r2SCAN+D3(BJ) gives 36H-SiC (space group P3m1) (-2.25% biaxial strain in the (0001) plane, other dimensions held) an energy difference ΔE with respect to the unstrained lattice of 21.95 meV/atom and an average in-plane normal stress (+ tensile, − compressive) of -16.03 GPa.
EAM (force field) gives PtNi2Cu3 (space group Amm2) (+3.38% shear strain between [001] and [100]) an energy difference ΔE with respect to the unstrained lattice of 1.835 meV/atom and a shear stress σs of 1.485 GPa.
HSE06 predicts that NaLiInSbS4 (space group P2/m) has a ρ of 3.970 g cm⁻³, a mean nearest-neighbour (NN) spacing of 2.690 Å, a lattice constant a of 6.669 Å, a cell parameter along the b axis of 3.840 Å, a length of lattice vector c of 6.822 Å and a conventional-cell β of 109.1 deg.
HSE06 predicts that CoAl8 (space group I4/mmm) has a softest optical mode frequency at q = 0 (negative if unstable) of 107.9 1/cm.
PBEsol+DMFT gives PtNi3S6 (space group R32) a largest long-lived d-shell local moment in the paramagnetic state of 0.298 Bohr magnetons, a maximum short-time (τ = 0) d-shell moment of 1.133 Bohr magnetons and a ratio of the quasiparticle effective mass to the band mass of 1.349.
HISS predicts that CaNiCoC2 (space group I-4m2) has a softest optical mode frequency at q = 0 (negative if unstable) of 114.7 1/cm.
r2SCAN+D3(BJ) gives C10H8Br2I2Sb2Pt (space group P-1) a ρ of 4.131 g cm⁻³, a mean nearest-neighbour (NN) spacing of 1.440 Å, a lattice constant a of 4.038 Å, a cell parameter along the b axis of 8.514 Å, a length of lattice vector c of 11.75 Å and an avg. 1NN shell distance (I site) of 2.664 Å.
PET-OMat-S+D3(BJ) (machine-learned potential) gives In3Al2PSb4 (space group Cm) a softest optical mode frequency at q = 0 (negative if unstable) of 33.09 1/cm.
r2SCAN gives BaZnBi2 (space group I4/mmm) a heat of formation of -0.6 eV/atom.
rev-vdW-DF2 predicts that InGaSe2Te (space group Cm) has a computed band gap of 0.0 eV.
HSE06 predicts that Ca2TiO4 (space group P4_122) has a computed smallest direct gap of 4.947 eV.
r2SCAN predicts that MgHgZn3Te5 (space group Imm2) has an average electron effective mass of 0.11 m₀.
r2SCAN+D3(BJ) predicts that WNb2S4Se2 (space group P3m1) (+4.5% biaxial strain in the (0001) plane) has a near-Fermi-level density of states (DOS, window half-width ≈ 0.2 eV) of 0.702 states/eV per atom, an energy difference ΔE with respect to the unstrained lattice of 55.77 meV/atom and an average in-plane normal stress (+ tensile, − compressive) of 9.263 GPa.
r2SCAN predicts that Hf2CoGe (space group P2_1/m) has a near-Fermi-level density of states (DOS, window half-width ≈ 0.2 eV) of 0.821 states/eV per atom.
HSE06 gives Cu2HgSiS2TeSe (space group P1) (remark: doubtful) a hole effective mass (harmonic mean over directions) of 0.300 m₀.
PBEsol predicts that L10 FeNi has a ρ of 8.847 g cm⁻³, a mean nearest-neighbour (NN) spacing of 2.466 Å, a lattice constant a of 2.466 Å, a length of lattice vector c of 3.534 Å and a closest interatomic contact involving nickel of 2.466 Å. As measured, FeNi (P4/mmm) has a = 2.533, c = 3.582 Å (tetrataenite, X-ray diffraction). As measured, FeNi (tetrataenite, P4/mmm) has a density of 8.275 g/cm³ (calculated from cell).
PET-OMat-S+D3(BJ) (machine-learned potential) predicts that C12H12Br2Cl2CuN2 (space group P-1) (+3% biaxial strain in the (001) plane) has a mean atomic volume of 12 A^3/atom. When unstrained C12H12Br2Cl2CuN2 (P-1) is measured, the volume is 12.40 Å³/atom (111 K, diffraction).
vdW-DF3-opt2 gives Sr3ZnO4 (space group Amm2) an average electron effective mass of 0.38 m₀.
PBEsol predicts that Co2NiAl5 (space group I4mm) (-2.4% uniaxial strain along [100]) has a mean atomic volume of 12 A^3/atom.
TM gives Mn3PtNi2 (space group Pmma) a net magnetization of 2.2 μB per atom.
r2SCAN gives TiBi (space group Pm-3m) a near-Fermi-level density of states (DOS, window half-width ≈ 0.2 eV) of 1.323 states/eV per atom and a ⟨vF⟩ of 3.520 10⁵ m/s.
HSE06 gives beta-Li3TaO4 (space group C2/c) (-1% uniaxial strain along [001]) a computed band gap of 6.2 eV. Experimentally, unstrained Li3TaO4 (C2/c) has a smallest direct gap of 4.85 eV (diffuse reflectance).
r2SCAN gives PdCo2PtSn2 (space group P3m1) a stiffness matrix element C13 of 70.52 GPa, a stiffness matrix element C33 of 228.3 GPa, a stiffness matrix element C44 of 16.30 GPa, a largest local magnetic moment (spin contribution) of 1.782 Bohr magnetons, a ν (Hill average) of 0.407 and an isotropic aggregate VP of 3.658 km s⁻¹.
SCAN+rVV10 gives FeSn2 (space group I4/mcm) (-2.4% biaxial strain in the (001) plane) a near-Fermi-level density of states (DOS, window half-width ≈ 0.2 eV) of 0.454 states/eV per atom, a near-EF spin polarization of -13.14 % and a largest local magnetic moment (spin contribution) of 2.120 Bohr magnetons. In experiments on unstrained FeSn2 (tetragonal, I4/mcm), the ordered moment is 1.6 μB (for Fe, neutron diffraction).
r2SCAN gives CaAuIn (space group Pnma) (at 1 GPa) a lattice constant a of 7.342 Å, a cell parameter along the b axis of 4.605 Å, a length of lattice vector c of 8.380 Å, a ρ of 8.251 g cm⁻³, a mean nearest-neighbour (NN) spacing of 2.895 Å and a minimum first-shell distance around In of 2.782 Å. In experiments on CaAuIn (Pnma), a = 7.382, b = 4.594, c = 8.394 Å (diffraction, on the paper's own axes).
PBEsol predicts that SrCaCoMoO6 (space group I-4) has a near-Fermi-level density of states (DOS, window half-width ≈ 0.4 eV) of 0.358 states/eV per atom and a largest local magnetic moment (spin contribution) of 2.556 Bohr magnetons.
PET-OMat-S (machine-learned potential) predicts that La5P4S (space group Immm) has a bulk modulus K of 72 GPa.
PBEsol predicts that V2IrNi2Si4 (space group P3m1) has a ρ of 6.866 g cm⁻³, a mean nearest-neighbour (NN) spacing of 2.362 Å, a lattice constant a of 3.827 Å, a length of lattice vector c of 9.988 Å and a mean bond length between the Ir site and its 8 nearest neighbours of 2.462 Å.
PET-MAD-S 1.6 (machine-learned potential) predicts that Zn3PdGa3Sn2 (space group P-62m) (remark: doubtful: it relaxed to a cell whose proportions differ from the given one's by over 8%; without LO-TO splitting) has an ω_max(Γ) of 190 1/cm.
r2SCAN gives Hf3Co2Ga3 (space group P-62m) (on the lattice of Ti3Co2Ga3) a near-Fermi-level density of states (DOS, window half-width ≈ 0.2 eV) of 0.383 states/eV per atom.
HSE06 predicts that Ba2N6BrF (space group Pm) has a computed smallest direct gap of 5.295 eV.
HSE06 predicts that CuCd2GaS4 (space group Pmn21) has a computed band gap of 2.0 eV.